PET-OMAD-S (machine-learned potential) predicts that TiSi2C3 [P3m1, No. 156] (P = 5 GPa) has a V/N of 10.9 Å³ per atom. HSE12s gives IrAgCu3 [Cm] (+3.6% biaxial strain in the (001) plane, other dimensions held) a density of electronic states g(E) within roughly 0.2 eV on either side of the Fermi level of 0.460 states/eV per atom, a strain energy per atom of 37.88 meV atom⁻¹ and an average of the two in-plane principal stresses (tension taken as positive) of 10.84 GPa. r2SCAN meta-GGA predicts that Ta2Cr [P4/nmm] has a density of 14.41 g cm⁻³, a ⟨d_NN⟩ of 2.704 Å, a unit-cell parameter a of 3.122 Å, a unit-cell parameter c of 9.784 Å and an average distance from the Cr site to its 14 nearest neighbors of 2.843 Å. r²SCAN+D3(BJ) gives ScOBr [C2/m, No. 12] a mean separation ⟨d⟩ between bromine and its 2 closest neighbors of 2.868 Å. WC gives Y4PdZn2Al [R-3m, No. 166] a density of electronic states g(E) within roughly 0.2 eV on either side of the Fermi level of 0.654 states/eV per atom. r2SCAN meta-GGA predicts that W2CoIr3 [R-3m] (on the lattice of Nb2CoIr3) (remark: doubtful) has a lowest Γ-point phonon frequency excluding acoustic modes (imaginary reported as negative) of -117.3 1/cm. PBEsol+SOC predicts that SbCoF6 [R-3] has a calculated energy band gap of 0.00 eV. HSE06 hybrid DFT predicts that In2AlAs3 [Cm] has a density of electronic states g(E) within roughly 0.2 eV on either side of the Fermi level of 0.319 states/eV per atom. r2SCAN meta-GGA gives BaTa2As2O11 [R-3m, No. 166] (under biaxial strain of +2.4% in the (11-20) plane, other dimensions fixed) (remark: without LO-TO splitting) a highest Γ-point phonon frequency of 1036 1/cm. DFT (PBEsol) gives In3GaP4 [P-4m2, No. 115] (in the In3GaAs4 lattice) (remark: doubtful: the gap is so narrow that the bands may be crossed or inverted) a calculated energy band gap of 0.09 eV. Measurements on In0.75Ga0.25P (P63mc) find a band gap of 1.6 eV (nanostructure, 10 K, photoluminescence assigned to band-to-band emission). MACE-MPA-0 (machine-learned potential) gives Sr2Sb2O7 [Imma] (-2.4% biaxial strain in the (001) plane, other dimensions held) a strain energy per atom of 17.37 meV atom⁻¹ and an average of the two in-plane principal stresses (tension taken as positive) of -8.765 GPa. r²SCAN+SOC gives ScAuAg [I4mm, No. 107] (under uniaxial strain of +1% in the [110] direction) a density of electronic states g(E) within roughly 0.2 eV on either side of the Fermi level of 0.353 states/eV per atom, a mean Fermi velocity ⟨v_F⟩ of 5.606 10⁵ m/s, a strain energy per atom of 1.012 meV atom⁻¹ and an axial stress under uniaxial loading (tensile positive) of 1.793 GPa. HSE06 hybrid DFT predicts that Ta10NiPt [C2/m, No. 12] has a V/N of 17.1 Å³ per atom. PET-OMat-S (machine-learned potential) gives Ti3InB [Pm-3m, No. 221] a bulk modulus B of 125 GPa. HSE06+D3 predicts that 1T-SnSe2 [P-3m1, No. 164] (under +2.25% shear between [11-20] and [0001]) has a ⟨d_NN⟩ of 2.695 Å, a min. Se–1NN distance of 2.695 Å and a maximum first-shell Se–neighbour separation r_max of 2.703 Å. PET-OMat-S (machine-learned potential) gives BaCa2Br6 [P-31m, No. 162] (under uniaxial strain of +2.4% in the [0001] direction) a V/N of 38.5 Å³ per atom. DFT (PBEsol) gives Zn3PdAg [C2/c, No. 15] (in the Ni3PdAg lattice) (remark: without LO-TO splitting) a highest Γ-point phonon frequency of 291 1/cm. DFT-LDA gives CsNaPdO2 [C2/m, No. 12] a V/N of 17.6 Å³ per atom. AM05 predicts that InGa2P3 [I-4m2] (-1.5% biaxial strain in the (001) plane) has a calculated direct gap E_g,dir of 1.235 eV. PET-MAD-S 1.6 (machine-learned potential) gives HfZr4 [Immm] (+2% biaxial strain in the (010) plane) a V/N of 23.7 Å³ per atom. r2SCAN meta-GGA gives Zr2InC MAX phase a density of electronic states g(E) within roughly 0.2 eV on either side of the Fermi level of 0.259 states/eV per atom. DFT (PBEsol) predicts that NaLiH2 [P4/mmm, No. 123] has a density of 1.192 g cm⁻³, a ⟨d_NN⟩ of 2.227 Å, a mean separation ⟨d⟩ between lithium and its 6 closest neighbors of 2.233 Å and a mean separation ⟨d⟩ between sodium and its 6 closest neighbors of 2.233 Å. DFT (PBEsol) gives RbKAuAs [Amm2, No. 38] a bulk modulus B of 21 GPa. r2SCAN meta-GGA predicts that ScGaAl2N4 [R3m, No. 160] (+1.5% isotropic strain within the (0001) plane) has an ε_⊥ (normal to the (0001) plane) of -0.670 %.